First-principles data

Pd3InSn2 (P-6m2), at 2 GPa by DFT (LDA) -> calculated electronic band gap 0.0 eV
TaWMo4CoIr (Pmm2) by hybrid DFT (HSE06) -> calculated electronic band gap 0.0 eV
InSnBi (Pnma), +1.5% biaxial strain in the (010) plane, other dimensions held by DFT (r2SCAN) -> density of states within about 0.4 eV of the Fermi energy 0.526 states/eV per atom
GeSiO3 (Pm-3m), on the lattice of GeTiO3 by DFT (PBEsol) -> calculated minimum direct energy gap 2.137 eV
C14H24Ge2 (C2/m), at 4 GPa by HSE06+D3 -> atomic volume 8 Å³/atom
PbHfS3 (Pm-3m) by HLE16 (remark: doubtful) -> hole effective mass (harmonic mean over directions) 0.977 mₑ
LuAgMo2O8 (P-3m1), at 15 GPa by OFR2 -> calculated electronic band gap 2.7 eV; vs lab value: LuAgMo2O8 (scheelite-type, I41/a) at ambient pressure: band gap = 3.08 eV
Zn3STe2 (P3m1) by HSEsol -> calculated minimum direct energy gap 1.099 eV
Mn4Sb2AsP (P-3m1) by SevenNet-0 (machine-learned potential) (remark: without LO-TO splitting) -> maximum zone-center phonon frequency (no LO-TO splitting) 309 cm-1
W2Se3Te (R3m) by rVV10 -> hole effective mass (harmonic mean over directions) 1.024 mₑ
K2SrCd2Te4 (C2/m) by DFT (r2SCAN) -> formation energy per atom -1.2 eV atom⁻¹
TiPtSi (P-62m) by DFT (PBEsol) -> lowest q = 0 optical phonon frequency ν_opt (minus sign if imaginary) 72.64 cm-1
CsHgTlCl6 (P312) by PET-MAD-S 1.6 (machine-learned potential) -> G_Hill 4.33 GPa, VRH-averaged elastic modulus E 11.85 GPa, elastic tensor component C11 26.12 GPa, elastic tensor component C12 16.11 GPa, elastic tensor component C13 10.81 GPa, elastic tensor component C33 16.42 GPa
Ni3In2Te2 (C2/m) by PET-OMat-S (machine-learned potential) (remark: without LO-TO splitting) -> maximum zone-center phonon frequency (no LO-TO splitting) 234 cm-1
RhCo7 (P-6m2), +1.2% biaxial strain in the (11-20) plane by hybrid DFT (HSE06) -> calculated electronic band gap 0.0 eV
tetragonal CsPbBr3 by SCAN -> calculated electronic band gap 2.1 eV
BiAlB2O6 (C2), +2.25% shear strain between [100] and [010] by DFT (LDA) -> calculated electronic band gap 3.9 eV
VSi2 (Pnma) by DFT (PBEsol) -> atomic volume 13 Å³/atom; vs lab value: VSi2 (P6422): volume = 12.82 Å³/atom (diffraction)
MnRuRhGa (R3m), at 12 GPa by DFT (LDA) -> net magnetic moment μ 0.0 μB per atom
RbCdCl2Br (P4/mmm), on the lattice of CsCdCl2Br by PET-OMAD-S+D3(BJ) (machine-learned potential) -> G_Hill 14.33 GPa, VRH-averaged elastic modulus E 37.53 GPa, elastic tensor component C11 63.15 GPa, elastic tensor component C12 17.59 GPa, elastic tensor component C13 17.55 GPa, elastic tensor component C33 63.67 GPa
ScGeTe4 (Cmc21), at 1.5 GPa by r²SCAN+rVV10 -> atomic volume 28 Å³/atom
coronene (C24H12) by PET-MAD-S 1.6+D3(BJ) (machine-learned potential) (remark: doubtful: it relaxed to a cell whose proportions differ from the given one's by over 8%) -> atomic volume 10 Å³/atom; vs lab value: volume = 9.85 Å³/atom (diffraction)
Mg2AgO6Br (R3), on the lattice of Mg2AgO6I by EV93 -> reflectivity R(λ = 589 nm) 25.75 %, n at 589 nm 2.537, absorption index k at 589 nm 1.075, n at 193 nm 1.002, absorption index k at 193 nm 1.608
Bi3SbSTe5 (R3m) by PET-OMat-S+D3(BJ) (machine-learned potential) -> formation energy per atom -0.2 eV atom⁻¹